First-principles data

formula, symmetry, functional, atomic volume [Å³/atom], measured
LaScAl2O6, Imm2, GGA-PBE, 10.6, -
GaBAs2, P3m1, GGA-PBEsol, 17.9, -
Ir6YLuB4, "P6/mmm, hexagonal", RPBE, 13.7, -
NiAgIn3, P3m1, GGA-PBE, 20.7, -
Sr2TiSnO6, I4/m, MACE-MPA-0+D3(BJ) (machine-learned potential), 12.7, -
Cu2Th, "P6/mmm, hexagonal", GGA-PBEsol, 18.5, volume 19.29 Å³/atom (diffraction)
Ba2ZrTiO6, P4/mmm, r²SCAN, 13.8, -
Ti2N2O, "Cmc21, orthorhombic", GGA-PBEsol, 16.2, -